DFT results

Re2W2S7Te (Pm)
functional: HSE06+D3(BJ)
theoretical band gap: 0.00 eV

GaInAg2SeTe3 (P1), P1 order with 50% unlike pairs
functional: DFT-HSE06
remark: doubtful: the gap is so narrow that the bands may be crossed or inverted
theoretical band gap: 0.12 eV

KSrHgSb (P-43m)
functional: DFT (LDA)
theoretical band gap: 0.92 eV

Zr2SnS3Se3 (R3)
functional: rev-vdW-DF2
remark: doubtful: the gap is so narrow that the bands may be crossed or inverted
theoretical band gap: 0.14 eV

stannite-type SnCdCu2Te4, +1.2% biaxial strain in the (110) plane
functional: DFT-HSE06
theoretical band gap: 0.56 eV

VTi3O8 (Immm), +1.5% biaxial strain in the (100) plane, other dimensions held
functional: DFT-HSE06
theoretical band gap: 2.30 eV

Au2Al2GeO6 (C2/m), on the lattice of Ag2Al2GeO6
functional: DFT-PBEsol
theoretical band gap: 0.00 eV

HT-CuCN (R3m), on the lattice of AgCN
functional: HSE06+D3
remark: doubtful: it relaxed to a cell whose proportions differ from the given one's by over 8%
theoretical band gap: 4.51 eV

Mg6Co2Ag (P-3m1)
functional: HSE12s
theoretical band gap: 0.00 eV

In2Rh8TiHf5 (P2/m), +1.2% biaxial strain in the (100) plane
functional: DFT-HSE06
theoretical band gap: 0.00 eV

Ti3S (P6_322)
functional: HISS+SOC
theoretical band gap: 0.00 eV
expt.: Ti3S (phase not stated): band gap = 0 eV (metallic, no gap)

Ti4Mn3Fe (I4/mmm)
functional: MS-B86bl
theoretical band gap: 0.00 eV

Pd2Cs4Te3Se (C2/m), Cm order with 0% unlike pairs
functional: DFT-HSE06
theoretical band gap: 1.79 eV

InSbTe3 (Cmc2_1)
functional: PBEsol0
theoretical band gap: 0.93 eV

BaSrZr2O6 (R3m)
functional: DFT-HSE06
theoretical band gap: 4.88 eV

post-perovskite MgGeO3, +1% biaxial strain in the (001) plane
functional: DFT-HSE06
theoretical band gap: 4.52 eV
expt.: unstrained MgGeO3 (Pbca): optical gap = 5.68 eV (polycrystal, 295 K, diffuse reflectance)

In3Ag2Co2Sb3 (P3m1), at 4 GPa
functional: HSE12s
theoretical band gap: 0.00 eV

Zr2AuAg3K4S8 (C2), +1.6% uniaxial strain along [001], other dimensions held
functional: PBE0-1/3
theoretical band gap: 3.84 eV

Sn2NbS6 (C2/m), +3% uniaxial strain along [001], other dimensions held
functional: HSE06+D3(BJ)
theoretical band gap: 0.00 eV

C13H12N2O2 (P-1), +1.6% biaxial strain in the (001) plane
functional: RS-DDH
theoretical band gap: 5.38 eV

Zn2SiSe4 (Fd-3m)
functional: DFT-PBEsol
theoretical band gap: 0.00 eV

BaMgF4 (Cmcm)
functional: MS-B86bl
theoretical band gap: 8.10 eV
expt.: BaMgF4 (Cmc21): optical gap = 9.5 eV (absorption onset from transmission and excitation spectra)

Co3Ta4 (P6/mmm)
functional: HSEsol
theoretical band gap: 0.00 eV

LuCl3 (P6_3/m), on the lattice of NpCl3
functional: DFT-HSE06
theoretical band gap: 5.77 eV